We ran r²SCAN+SOC on La$_{2}$Sc [R32] and found that its calculated bandgap is 0.00 eV. When a neutral vacant O site (Va$_{O}$) (site 1 of 2) in La$_{2}$YLuO$_{6}$ [R3] (30-site supercell) is calculated with B3PW91, the calculated widest gap in the density of states around E$_{F}$ is 3.203 eV and the calculated energy gap between occupied and unoccupied states is 2.085 eV. When Zr-site Ti (Ti$_{Zr}$) (next to 6 Al, 7 Au and 1 Ni) in Zr$_{2}$NiAu$_{3}$Al$_{2}$ [P3m1] (dopant: Ti, 25%) is calculated with r²SCAN, the density of electronic states g(E) within roughly 0.4 eV on either side of the Fermi level is 0.496 states/eV per atom. We ran r²SCAN on the (001) surface of CoCrP2 [P21/m] (5.8 Å film) and found that its net magnetization is 0.73 Bohr magnetons per atom. When Pd2NiAu [P4/mmm] is calculated with HSE12, the density of electronic states g(E) within roughly 0.2 eV on either side of the Fermi level is 0.274 states/eV per atom, the spin polarization near the Fermi level is -27.58 % and the largest atomic spin magnetic moment is 1.535 μB. We ran r²SCAN on the (110) surface plane of IrNiCu$_{2}$ [P4mm] (film thickness 5.5 Å) and found that its surface formation energy is 2.33 J m-2. When the (110) surface of In2Ge [Fm-3m] (7.2 Å film) is calculated with WC (remark: doubtful), the density of electronic states g(E) within roughly 0.2 eV on either side of the Fermi level is 0.510 states/eV per atom. We ran PBEsol on Pb5SnS5Se [Pm] and found that its calculated energy gap between occupied and unoccupied states is 0.102 eV. When MgCd$_{2}$Y$_{3}$Cu$_{3}$ [Amm2] is calculated with LDA, the density of electronic states g(E) within roughly 0.4 eV on either side of the Fermi level is 0.759 states/eV per atom. We ran WC on the (101) surface plane of LuPb$_{2}$ [I4/mmm] (film thickness 10.9 Å) (remark: doubtful) and found that its density of electronic states g(E) within roughly 0.2 eV on either side of the Fermi level is 0.840 states/eV per atom. When a neutral vacant Cd site (Va$_{Cd}$) in Cd$_{2}$SSe [I4$_{1}$/amd] (32-site supercell) is calculated with r²SCAN, the average outward breathing displacement of the defect's nearest neighbours is 0.101 Å and the largest atomic shift in the host crystal is 0.172 Å. We ran PBEsol on LuScCF$_{2}$ [C2/m] (remark: doubtful) and found that its harmonic mean of the directional hole effective masses is 1.172 mₑ. We ran MACE-MPA-0 (machine-learned potential) on Fe$_{2}$Co$_{3}$Ni$_{3}$B$_{4}$ [Amm2] and found that its G$_{VRH}$ is 115.2 GPa, its VRH-averaged elastic modulus E is 298.1 GPa, its highest zone-center phonon frequency of the computed cell is 521.1 cm^-1, its energy of mixing ΔE$_{mix}$ (reference states: Co$_{5}$Ni$_{3}$B$_{4}$ and Fe$_{5}$Ni$_{3}$B$_{4}$, both in space group Amm2) is 1.128 meV atom⁻¹, its Voigt-Reuss-Hill Poisson ratio ν$_{VRH}$ is 0.293 and its polycrystalline P-wave velocity is 7.029 km s⁻¹. When the (100) surface plane of Ti$_{2}$Pt$_{2}$In [P4/mbm] (film thickness 11.0 Å) is calculated with PBEsol, the E$_{vac}$ − E$_{F}$ is 4.16 eV. When Ru-site Au (Au$_{Ru}$) in RuSn$_{2}$ [I4/mcm] (1 of 8 replaced) is calculated with HSE06, the substitution energy E$_{sub}$ is 0.08 eV. We ran r²SCAN on Ge-site Al (Al$_{Ge}$) (site 1 of 6) in Ge$_{3}$Si [R3m] (1 of 24 replaced) and found that its substitution energy E$_{sub}$ is 0.35 eV. We ran HISS on the (010) surface of Sn6SSe5 [C2/m] (12.6 Å film) and found that its IP is 4.95 eV. When the (110) surface plane of Ba$_{2}$MgAu [P4/mmm] (film thickness 8.5 Å) is calculated with HSE06, the density of electronic states g(E) within roughly 0.2 eV on either side of the Fermi level is 0.980 states/eV per atom. When the neutral C interstitial (C$_{i}$) in ScTaFe$_{4}$ [F$\bar{4}$3m] (24-site supercell) is calculated with HSE06, the density of electronic states g(E) within roughly 0.4 eV on either side of the Fermi level is 0.381 states/eV per atom, the spin polarization near the Fermi level is 13.78 %, the total spin moment m$_{s}$ of the cell is 32.29 μB and the largest atomic spin magnetic moment is 2.951 μB. When the (001) surface plane of tolovkite (IrSbS) (film thickness 9.0 Å) is calculated with HISS (remark: doubtful: it includes the strain energy of another functional's geometry), the surface formation energy is 1.40 J m-2. When TiTaW$_{2}$ [Imm2] is calculated with PBEsol, the density of electronic states g(E) within roughly 0.2 eV on either side of the Fermi level is 0.899 states/eV per atom and the mean Fermi speed is 4.282 10⁵ m/s. When Cu-site Co (Co$_{Cu}$) in stannite-type copper cadmium tin selenide (1 of 8 replaced) is calculated with HISS (remark: doubtful: the moment doesn't fit the electron count, so bands are partly filled on this k-mesh), the calculated widest gap in the density of states around E$_{F}$ is 1.063 eV, the calculated energy gap between occupied and unoccupied states is 0.000 eV, the total spin moment m$_{s}$ of the cell is 2.75 μB and the largest atomic spin magnetic moment is 2.628 μB. As measured, undoped Cu2CdSnSe4 (I-42m) has a band gap of 0.89 eV. We ran r²SCAN on the (010) surface plane of Hf$_{2}$Se$_{3}$ [C2/c] (film thickness 22.3 Å) and found that its surface formation energy is 0.64 J m-2. When a film, in (11$\bar{2}$0) orientation, of ScMoC$_{2}$ (with a thickness of about 8 Å, orientation given in the ordered crystal's own axes) is calculated with HISS, the E$_{vac}$ − E$_{F}$ is 3.70 eV. When K$_{2}$InTiCl$_{6}$ [R$\bar{3}$] is calculated with LDA, the net magnetization is 0.10 Bohr magnetons per atom. When a neutral Cr-on-Sn antisite defect (Cr$_{Sn}$) in CrSnO$_{4}$ [I$\bar{4}$m2] (30-site supercell) is calculated with HSEsol, the total spin moment m$_{s}$ of the cell is 12 μB and the largest atomic spin magnetic moment is 1.995 μB. When the (110) surface of Sc3Ni2Ga [P4/mmm] (9.0 Å film) is calculated with LDA (remark: doubtful: it includes the strain energy of another functional's geometry), the surface formation energy is 1.50 J m-2. We ran B1WC on Ca$_{4}$Y$_{7}$PbO$_{16}$ [C2] (middle impurity pair) and found that its calculated widest gap in the density of states around E$_{F}$ is 2.584 eV and its calculated energy gap between occupied and unoccupied states is 2.584 eV. We ran r²SCAN on I-site Te (Te$_{I}$) in RaBiO$_{2}$I [Cmcm] (1 of 8 replaced) and found that its total spin moment m$_{s}$ of the cell is 1 μB. We ran HSE06 on P-site O (O$_{P}$) (site 1 of 2) in Ga$_{2}$PAs [Cm] (+2% (010) biaxial strain ({110} of the parent cubic lattice), 12.5% O-doped) and found that its calculated widest gap in the density of states around E$_{F}$ is 0.432 eV and its calculated energy gap between occupied and unoccupied states is 0.000 eV. Measurements on undoped Ga2PAs (alloy, F-43m) find a band gap of 2.0 eV (300 K). We ran HSE06 on the (100) surface plane of EuAu$_{2}$Ge$_{2}$ [I4/mmm] (film thickness 8.8 Å) and found that its calculated bandgap is 0.00 eV. When In2CuGa [P4/mmm] is calculated with HISS (remark: doubtful: it includes the strain energy of another functional's geometry), the energy of mixing ΔE$_{mix}$ (reference states: In$_{3}$Ga and Cu$_{3}$Ga, both in space group Pm$\bar{3}$m) is 136.4 meV atom⁻¹.